PBE run on CaO2H2 (No. 186) finished: calculated bandgap = 3.97 eV
HSE06 run on CuLuSbF (No. 129) finished: calculated bandgap = 0.31 eV
HSE06 run on β-NaVO3 (Pnma) finished: calculated bandgap = 4.65 eV [measured: NaVO3 (C2/c): band gap = 3.1 eV (powder, 295 K, diffuse reflectance)]
r2SCAN+rVV10 run on Ca2OI2 (No. 166) finished: net spin moment = 0.00 μ_B/atom
PBE run on K5IO6 (Cm) finished: volume per atom = 18.1 Å³/atom
PBE run on Pd2Hf2Mg (No. 127) finished: net spin moment = 0.00 μ_B/atom
PBE run on CsCl-type AuLu finished: ρ_calc = 13.99 g/cm³, E_hull (compound itself excluded from the hull) = -79 meV/atom, cohesion energy = 4.47 eV/atom, DOS(EF) = 0.49 per eV per atom
PBE run on Mn3Zn2O8 (No. 12) finished: calculated bandgap = 1.12 eV
r2SCAN+rVV10 run on Pd2CsP2 (No. 139) finished: calculated bandgap = 0.00 eV
r²SCAN run on AlPdLu2 (No. 225) finished: volume per atom = 21.1 Å³/atom
r²SCAN run on Mn2AsF (P-6m2) finished: formation energy per atom = -0.93 eV/atom
r²SCAN run on U2Si (No. 191) finished: volume per atom = 17.8 Å³/atom
r²SCAN run on VKF6 (No. 163) finished: ρ_calc = 2.63 g/cm³, E_hull (compound itself excluded from the hull) = 22 meV/atom, cohesion energy = 4.42 eV/atom
r²SCAN run on Be3Ni2V (No. 191) finished: elastic shear modulus = 121 GPa, elastic modulus = 297 GPa
r²SCAN run on K2Cd3Pb (P63/mmc) finished: ρ_calc = 5.69 g/cm³, E_hull (compound itself excluded from the hull) = 60 meV/atom, cohesion energy = 1.44 eV/atom, DOS(EF) = 0.57 per eV per atom
r²SCAN run on In2PdCa (No. 63) finished: bulk modulus K = 67 GPa
PBE run on BiLi3K (No. 164) finished: ρ_calc = 2.83 g/cm³, E_hull (compound itself excluded from the hull) = 63 meV/atom, cohesion energy = 2.02 eV/atom, DOS(EF) = 0.38 per eV per atom
r²SCAN run on Nb3CsS6 (No. 189) finished: volume per atom = 26.3 Å³/atom
r²SCAN run on Sr3P4 (No. 43) finished: net spin moment = 0.00 μ_B/atom
PBEsol run on Ir2O5B (No. 15) finished: net spin moment = 0.00 μ_B/atom
r²SCAN run on AlBe3C2 (No. 194) finished: calculated minimum direct band gap = 2.28 eV
r2SCAN+rVV10 run on Tl3OBr (No. 221) finished: ρ_calc = 8.45 g/cm³, cohesion energy = 2.79 eV/atom, DOS(EF) = 0.321 per eV per atom
r²SCAN run on TlSbF6 (No. 5) finished: volume per atom = 20.3 Å³/atom
r²SCAN run on NiAs-type IrTe finished: volume per atom = 20.3 Å³/atom [measured: volume = 18.09 Å³/atom (diffraction)]
PBE run on Cd5I8Br2 (No. 82) finished: net spin moment = 0.00 μ_B/atom
r²SCAN run on filled skutterudite Ru4LaAs12 finished: volume per atom = 18.4 Å³/atom
PBE run on TaNa3O4 (No. 13) finished: volume per atom = 12.6 Å³/atom
r²SCAN run on SnV3 (No. 63), treated as non-magnetic finished: ρ_calc = 7.36 g/cm³, cohesion energy = 4.39 eV/atom, DOS(EF) = 0.813 per eV per atom
r²SCAN run on SnAu2La2 (No. 127) finished: elastic shear modulus = 24.9 GPa, elastic modulus = 67 GPa
HSE06 run on AuTlI2 (No. 12) finished: net spin moment = 0.00 μ_B/atom
r²SCAN run on MnNaGe2O6 (No. 15) finished: formation energy per atom = -1.94 eV/atom
r²SCAN run on AuEuCaN (No. 63) finished: largest site-resolved magnetic moment = 6.52 μB, magnetization = 0.00 T, spin polarization ratio at the Fermi energy (absolute value) = 0.0 %, energy change from FM to the most stable non-FM ordering = -1 meV per magnetic atom